First-principles data

crystal  symmetry  method  remark  result  expt.
monoclinic N₂H₉PO₄  P2₁/c, No. 14  r2SCAN+rVV10  -  net magnetization 0.00 Bohr magnetons per atom  -
Eu4Bi2O  I4/mmm  DFT (r2SCAN)  -  shear modulus G 28.6 GPa; Young's modulus (Y) 71 GPa  -
monoclinic ScYCl₃  C2/m, No. 12  hybrid DFT (HSE06)  -  theoretical smallest valence-to-conduction band separation at the same k-point 1.06 eV  -
TlAlF4  P4/mmm  r2SCAN+rVV10  -  formation energy per atom -3.28 eV atom⁻¹  -
orthorhombic CdK₂Ge  Cmcm, No. 63  DFT (r2SCAN)  -  density ρ 3.25 g cm⁻³; energy relative to competing phases -30 meV per atom; E_coh 1.87 eV atom⁻¹  -
hexagonal potassium hexafluoromanganate  -  DFT (PBE)  -  cell volume per atom 15.7 Å3/atom  -
monoclinic K₂CN₂ (potassium carbodiimide)  C2/m, No. 12  r2SCAN+rVV10  -  density ρ 2.24 g cm⁻³; energy relative to competing phases -167 meV per atom; E_coh 4.46 eV atom⁻¹  -
tetragonal PdNiF₄  I4₁md, No. 109  a study of an altermagnet's splitting in HSE06 (with r2SCAN+U's k-mesh correction)  from a coarse k-mesh  HSE06-calculated average altermagnetic (AM) splitting of opposite-spin bands 0.043 eV  -
orthorhombic AuCOCl  Cmcm, No. 63  HSE06+D3  -  theoretical smallest valence-to-conduction band separation at the same k-point 4.01 eV; density ρ 5.06 g cm⁻³; energy relative to competing phases 192 meV per atom  -
LiBSe2  I-42d  hybrid DFT (HSE06)  -  cell volume per atom 17.6 Å3/atom  -
orthorhombic Sr₂Ta₂O₇ (strontium pyrotantalate)  Cmcm, No. 63  DFT (r2SCAN)  -  theoretical smallest valence-to-conduction band separation at the same k-point 3.48 eV  band gap = 4.6 eV (powder)
tetragonal Zn₂MgLi₂  P4₁2₁2, No. 92  DFT (r2SCAN)  -  formation energy per atom -0.11 eV atom⁻¹  -
cubic Ga₂Ta₆CN  Fm-3m, No. 225  DFT (r2SCAN)  -  net magnetization 0.14 Bohr magnetons per atom  -
orthorhombic CuLaCaSe₂S  Cmcm, No. 63  r2SCAN+rVV10  -  bulk modulus B_0 66 GPa  -
epsilon-iron(III) oxide-hydroxide  Pmn2₁, No. 31  r2SCAN+rVV10  -  net magnetization 0.00 Bohr magnetons per atom  -
Co2VSn  Fm-3m  DFT (PBEsol)  -  cell volume per atom 13.1 Å3/atom  volume = 13.37 Å³/atom (diffraction)